DFT results

* C14 TiMn2, -1% biaxial strain in the (0001) plane: DFT-PBEsol mean density of states in a window of roughly ±0.4 eV centred on E_F 1.298 states/eV per atom
* NbSe2Br2 [C2/m], +2.4% biaxial strain in the (001) plane: PBE+D3(BJ) a 6.761 Å, lattice constant b 11.96 Å, unit-cell edge length c 6.943 Å, density 5.242 g/cm3, average nearest-neighbor distance 2.558 Å, shortest Br nearest-neighbour distance 2.776 Å; vs lab value: NbSe2Br2 (C2/m): a = 6.662, b = 11.677, c = 7.083 Å (293 K, X-ray diffraction, on the paper's own axes)
* PbWS2Te2 [P3m1]: rev-vdW-DF2 volume per atom 24.1 Å³/atom
* Ni2GaAl [Fm-3m]: DFT-PBEsol (remark: without LO-TO splitting) highest phonon wavenumber at q = 0 (without LO–TO splitting) 311 cm^-1
* TiSi2C3 [I-4m2], +2% biaxial strain in the (001) plane: DFT-PBE elastic strain energy 9.093 meV atom⁻¹, average in-plane stress (tensile positive) 6.221 GPa
* In3GaPAs3 [Pm], +2.4% biaxial strain in the (100) plane: DFT-PBEsol volume per atom 26.6 Å³/atom
* SnSi4CGe4 [R3m]: PET-MAD-S 1.6 (machine-learned potential) incompressibility 81 GPa
* strontium aluminum tantalate [P4/mmm]: DFT-PBE volume per atom 12.3 Å³/atom
* Ag2CO3 [P21/m], +3.6% shear strain between [100] and [010]: HSE06@PBE calculated bandgap energy 1.80 eV; vs lab value: unstrained Ag2CO3 (monoclinic, P21/m): band gap = 2.5 eV
* Sr2TiN2Br2 [I4/mmm], at 10 GPa: DFT-PBE (remark: doubtful: the gap is so narrow that the bands may be crossed or inverted) calculated direct band gap 0.395 eV
* Cd3ZnS4 [P-43m], -0.5% biaxial strain in the (001) plane: DFT-PBEsol lowest zone-centre optic mode frequency (negative when imaginary) 52.80 cm^-1
* Al3InSb4 [P-43m]: SevenNet-l3i5 (machine-learned potential) volume per atom 31.7 Å³/atom
* InGaS3 [R3c]: MACE-MPA-0 (machine-learned potential) incompressibility 59 GPa
* TaVCo4 [F-43m], -1.2% uniaxial strain along [001]: CHGNet 0.3.0 (machine-learned potential) volume per atom 12.0 Å³/atom
* Zr2Ti2Si3Ge [Pm], +0.75% shear strain between [100] and [001]: DFT-PBEsol mean density of states in a window of roughly ±0.2 eV centred on E_F 0.286 states/eV per atom, elastic strain energy 0.283 meV atom⁻¹, shear stress 0.715 GPa
* YGa2Al3N6 [Cm]: DFT-PBE volume per atom 12.2 Å³/atom
* diamond cubic Si [Fd-3m]: PBE0 calculated direct band gap 3.959 eV; vs lab value: smallest direct gap = 3.4 eV (diamond, approximate)
* Pb2PtMoCl12 [C2/m]: DFT-PBE density 3.700 g/cm3, average nearest-neighbor distance 2.427 Å, a 7.860 Å, lattice constant b 10.56 Å, unit-cell edge length c 12.27 Å, conventional-cell β 94.88 °
* TiTaNb2Co8 [R3m]: DFT (r2SCAN) volume per atom 12.2 Å³/atom
* magnesium acetylide [I4/mmm]: CHGNet 0.3.0 (machine-learned potential) volume per atom 12.3 Å³/atom
* CuSnO2 [Imma], +2% biaxial strain in the (100) plane, other dimensions held: DFT-PBEsol average nearest-neighbor distance 2.017 Å, shortest O nearest-neighbour distance 1.940 Å, longest O–neighbour distance in the first coordination sphere 1.940 Å
* HZO [Pc], +3% biaxial strain in the (001) plane, other dimensions held: HSE06@PBE calculated direct band gap 5.715 eV
* InGaS2, 2D sheet, -1% biaxial strain in its plane: HSEsol calculated direct band gap 2.967 eV
* sodium iron arsenide [P4/nmm], +2.4% biaxial strain in the (001) plane, other dimensions held: DFT-PBEsol average nearest-neighbor distance 2.557 Å, shortest Fe nearest-neighbour distance 2.328 Å, longest Fe–neighbour distance in the first coordination sphere 2.328 Å